DFT results

1. V2GeC (P6_3/mmc, No. 194): r2SCAN0 cell length a 2.993 Å, length of lattice vector c 11.706 Å [observed: a = 3.003 Å (powder, X-ray diffraction)]
2. RuSe2 (Pa-3, No. 205): r2SCAN+D4 cell length a 5.953 Å [observed: a = 5.934 Å (powder, 298.15 K, X-ray diffraction)]
3. SnGaKSe4 (I222, No. 23): r2SCAN+D3 cell length a 6.433 Å, unit-cell edge length b 8.133 Å, length of lattice vector c 8.136 Å
4. CeRhAs (Pnma): rVV10 cell length a 7.654 Å, unit-cell edge length b 4.425 Å, length of lattice vector c 7.402 Å [observed: a = 7.535, b = 4.308, c = 7.365 Å (diffraction, on the paper's own axes)]
5. full-Heusler SnZrNi2: r2SCAN cell length a 6.264 Å [observed: a = 6.266 Å (diffraction)]
6. CdSb (Pbca): PBE0 cell length a 6.512 Å, unit-cell edge length b 8.325 Å, length of lattice vector c 8.647 Å [observed: a = 6.47 Å (300 K, on the paper's own axes)]
7. monazite EuPO4: RPBE cell length a 6.504 Å, unit-cell edge length b 7.113 Å, length of lattice vector c 8.268 Å, lattice angle β 125.39 degrees [observed: b = 6.864 Å (powder X-ray diffraction, on the paper's own axes)]
8. Ti10SrBa9O30 (P4, No. 75): PBEsol cell length a 8.830 Å, length of lattice vector c 8.060 Å